Formula, Space group, System, Functional, Result, experiment
Cu2MgBr4, I-42m, -, phonons at Γ and the response to a field (r²SCAN), total (electronic + ionic) dielectric constant passed to AMSET 5.6; effective POP energy 22 meV, -
Pd2 S3 Tl1, P-3m1, -, DFT-r2SCAN, net magnetic moment μ 0.00 Bohr magnetons per atom, -
tricalcium tungstate, R-3, -, DFT-HSE06, calculated direct gap E_g^dir 4.91 eV; calculated E_gap with SO coupling 4.84 eV, "Ca3WO6 (P21/c): band gap 3.6 eV (powder, diffuse reflectance)"
Mo1 Ta1 W1, Fmm2, -, DFT-r2SCAN, bulk modulus K 264 GPa, -
CdZn4Te5, I-4, temperature: 300, Boltzmann equation in r²SCAN+rVV10, "average κ_L at 300 K (BTE, r2SCAN) 8.12 W/m·K; smallest principal value of the lattice thermal conductivity tensor at 300 K from the Boltzmann transport equation with r²SCAN 7.72 W/m·K; r2SCAN Boltzmann-transport lattice thermal conductivity anisotropy (highest/lowest direction) at 300 K 1.08; mean relative phonon linewidth at 300 K (dispersion-corrected r2SCAN) 1.1 %", -
Mn2 Pd9 Sc1, P4/mmm, -, DFT-r2SCAN, crystallographic density D_x 10.17 g/cm³; formation energy with respect to competing phases 5 meV per atom; cohesive energy E_c 4.48 eV per atom; DOS(E_F) 0.71 per eV per atom, -
MgZn4Te5, P3m1, -, DFT-HSE06, calculated direct gap E_g^dir 2.17 eV; calculated E_gap with SO coupling 1.86 eV; crystallographic density D_x 5.12 g/cm³; formation energy with respect to competing phases 14 meV per atom, -
defect chalcopyrite ZnGa2Se4, I-4, -, DFT-r2SCAN, formation energy from the elements -0.77 eV per atom, -